Ti3Pt2Si (#123); DFT (PBEsol); ΔH_f: -0.84 eV atom⁻¹
ordered BaZn1.5Cd0.5O3 (#5); DFT-LDA (remark: doubtful: it includes the strain energy of another functional's geometry); ΔH_f: -1.99 eV atom⁻¹
SrPdH6 (#166), under uniaxial strain of -2.25% in the [0001] direction, other dimensions fixed; DFT-LDA; theoretical E_gap: 1.63 eV
SnZrSe3Te (#156); r2SCAN+rVV10; ΔH_f: -0.88 eV atom⁻¹
Ti6O (#162), under uniaxial strain of +3.6% in the [0001] direction, other dimensions fixed; r2SCAN+rVV10; density of states within about 0.2 eV of the Fermi energy: 0.764 states/eV per atom; strain energy per atom: 16.70 meV per atom; uniaxial stress (tension positive): 9.418 GPa
Na2YBiSe4 (#10); DFT (r2SCAN); ΔH_f: -1.43 eV atom⁻¹
Ru (#166); hybrid DFT (HSE06); lowest Γ-point phonon frequency excluding acoustic modes (imaginary reported as negative): 133.6 cm-1
4H-Ag (#194), biaxially strained by -1% in the (0001) plane; r2SCAN-L; average volume per atom: 17.5 Å3/atom [observed: unstrained Ag (P63/mmc): volume 18.04 Å³/atom (diffraction)]